HSE06@PBE run on Rb2KAsF6 [Fm-3m, No. 225], sheared by +0.75% between the [001] and [110] axes (remark: doubtful: the k-points may have missed a band edge, or a crossing of bands) finished: calculated band gap E_g = 5.96 eV
vdW-DF-C09 run on Fe [I4/mmm, No. 139] finished: calculated band gap E_g = 0.00 eV; vs measured: Fe (Im-3m): band gap 0 eV (a metal, no gap)
rev-vdW-DF2 run on ordered W0.5Mo0.5S2 [P-6m2, No. 187], +2% biaxial strain parallel to (0001) finished: calculated band gap E_g = 0.60 eV; vs measured: unstrained W0.5Mo0.5S2 (alloy, P63/mmc): band gap 1.4 eV (photoluminescence at ambient conditions)
GGA-PBE run on Si3Ge5 [P-43m] finished: calculated band gap E_g = 0.26 eV
r²SCAN run on YTaO4 [P-4m2, No. 115] finished: calculated band gap E_g = 2.44 eV; vs measured: YTaO4 (P2/c): band gap 5.1 eV (powder, absorption edge and luminescence excitation)
HSE06@PBE run on ordered LiTa0.5Nb0.5O3 [R3, No. 146] finished: calculated band gap E_g = 6.04 eV
GGA-PBEsol run on ordered Ca3AsCl1.5Br1.5 [Pmmm, No. 47] finished: calculated band gap E_g = 1.55 eV
HSEsol run on ordered In0.5Ga0.5Te [I222, No. 23], -4.5% biaxial strain parallel to (001) finished: calculated band gap E_g = 0.33 eV